FeTaTe₃ (space group P2₁/m), magnetic moments reversed on every other (010) plane
functional: HSE06+D3(BJ)
maximum local spin moment: 2.932 μB

MnAl12 (space group Im-3), at 10 GPa
functional: DFT-r2SCAN
volume per atom: 14.4 A^3/atom

C15 ZrNi₂
functional: MACE-MPA-0 (machine-learned potential)
volume per atom: 14.0 A^3/atom
measured: volume = 13.78 Å³/atom (diffraction)

CuPS₃ (space group P4₂/mnm), P = 4 GPa
functional: DFT-HSE06
a: 5.054 angstrom
c-axis lattice parameter: 14.97 angstrom
mass density: 3.313 g/cm³
mean nearest-neighbour distance: 2.068 angstrom
minimum distance from P to its nearest neighbors: 1.995 angstrom
longest center-to-vertex distance in the P coordination polyhedron: 2.091 angstrom
measured: CuPS3 (P42/mnm) at ambient pressure: a = 5.256, c = 15.066 Å (X-ray diffraction)

Mg3YTe4 (space group Cmmm)
functional: DFT-HSE06
calculated energy gap: 0.00 eV

ZrTi2V6 (space group C2/m), at 15 GPa
functional: DFT-PBEsol
volume per atom: 13.4 A^3/atom

Mn₂HgC (space group R-3m)
functional: PET-OMat-S (machine-learned potential)
E_form: 0.05 eV/atom

C₆H₅ClN₂ (space group P-1)
functional: rVV10
remark: doubtful
CBM effective mass: 6.23 mₑ

Ru7Ir (space group P-6m2)
functional: MACE-MPA-0 (machine-learned potential)
modulus of rigidity (Hill average): 212.8 GPa
aggregate Young's modulus Y (VRH): 534.2 GPa
C11: 691.0 GPa
C12: 216.6 GPa
C13: 205.4 GPa
C33: 637.4 GPa

ScIn2SiS2 (space group C2/c), at 2 GPa
functional: DFT-r2SCAN
volume per atom: 21.3 A^3/atom

Ti₂Co₃NiAl₁₀ (space group Amm2), ε_[010] = -1.6%, uniaxial
functional: MACE-MPA-0 (machine-learned potential)
ΔE vs. the undeformed cell: 2.362 meV per atom
uniaxial stress (tension positive): -3.511 GPa

CoNi₅ (space group P4/mmm), ε_biax = +1% in the (001) plane
functional: optB86b-vdW
density of electronic states g(E) within roughly 0.2 eV on either side of the Fermi level: 1.411 states/eV per atom
spin polarization near EF: -76.31 %
maximum local spin moment: 1.660 μB

FeCo₃Ni₄ (space group Immm), ε_biax = +0.8% in the (100) plane
functional: PBEsol+DMFT
largest screened d-shell local moment in the paramagnetic phase: 2.276 μB
largest instantaneous d-shell magnetic moment: 2.619 μB

HgCN₂ (space group P2₁/c), ε_biax = -1.5% in the (001) plane
functional: rev-vdW-DF2
volume per atom: 15.3 A^3/atom
measured: unstrained HgCN2 (P21/c): volume = 15.25 Å³/atom (diffraction)

Ba4CaTe5 (space group R-3m), +3% biaxial strain in the (0001) plane
functional: MVS
calculated direct gap Eg,dir: 2.663 eV

SnS₂ (space group Fd-3m)
functional: rSCAN
E_form: -0.49 eV/atom
measured: SnS2 (P-3m1): formation enthalpy = -36.7 kcal/mol (298 K)

ordered Mg₀.₃₇₅Hg₀.₂₅Zn₀.₃₇₅S (space group P3m1)
functional: PET-OMat-S (machine-learned potential)
modulus of rigidity (Hill average): 21.41 GPa
aggregate Young's modulus Y (VRH): 57.13 GPa
C11: 85.60 GPa
C12: 43.46 GPa
C13: 39.44 GPa
C33: 101.8 GPa

LaAlP₂O₆ (space group R-3m), P = 5 GPa
functional: DFT-HSE06
a: 5.031 angstrom
c-axis lattice parameter: 15.20 angstrom
mass density: 4.842 g/cm³
mean nearest-neighbour distance: 1.737 angstrom
minimum distance from Al to its nearest neighbors: 1.890 angstrom
longest center-to-vertex distance in the Al coordination polyhedron: 1.890 angstrom

MnCr6Al6 (space group Immm), on the lattice of MnCr6Ga6
functional: SCAN
remark: doubtful
spin polarization near EF: 2.75 %

Mg2HfIn (space group P4/mmm)
functional: SCAN+rVV10
density of electronic states g(E) within roughly 0.2 eV on either side of the Fermi level: 0.429 states/eV per atom
mean magnitude of the group velocity on the Fermi surface: 5.297 10⁵ m/s

C2H12F6N6Ti (space group C2/m), +1.2% biaxial strain in the (001) plane
functional: r²SCAN+D3(BJ)
ΔE vs. the undeformed cell: 0.620 meV per atom
average in-plane stress (tensile positive): 0.872 GPa

ordered Sr₂Zn₀.₅Cd₀.₅Pb₂OS₆ (space group P-4)
functional: r²SCAN+rVV10
volume per atom: 25.9 A^3/atom

BaInAlO4 (space group I4mm)
functional: DFT-PBEsol
E_form: -2.34 eV/atom

FeMg₆Ge₂ (space group P-62m), ε_biax = -3% in the (11-20) plane
functional: DFT-HSE06
density of electronic states g(E) within roughly 0.2 eV on either side of the Fermi level: 0.256 states/eV per atom
spin polarization near EF: -21.96 %
maximum local spin moment: 3.093 μB

Ti₄Cu₃ (space group I4/mmm)
functional: SOGGA
density of electronic states g(E) within roughly 0.2 eV on either side of the Fermi level: 0.614 states/eV per atom

Ca₅Bi₂O₂ (space group P4/mmm)
functional: DFT (LDA)
remark: doubtful: it includes the strain energy of another functional's geometry
E_form: -1.99 eV/atom

C4H6N4O3S2 (space group P-1)
functional: HSEsol
remark: doubtful
harmonic average of the effective mass of holes over crystal directions: 6.691 mₑ

CdIn₂S₄ (space group R-3m)
functional: PET-MAD-S 1.6+D3(BJ) (machine-learned potential)
volume per atom: 21.6 A^3/atom
measured: CdIn2S4 (Fd-3m): volume = 22.48 Å³/atom (diffraction)

PdPtB (space group Fdd2)
functional: TM
remark: doubtful: it includes the strain energy of another functional's geometry
E_form: -0.26 eV/atom

Hf₃Zr₃PdSb₂ (space group P-62m)
functional: PBEsol+DMFT
largest screened d-shell local moment in the paramagnetic phase: 0.012 μB
largest instantaneous d-shell magnetic moment: 0.897 μB
ratio of the quasiparticle effective mass to the band mass: 1.002

PbS (space group Cmcm)
functional: r²SCAN+rVV10
median of the optical transition energies: 3.553 eV

In₅NPSb₃ (space group Cm)
functional: SevenNet-l3i5 (machine-learned potential)
E_form: 0.02 eV/atom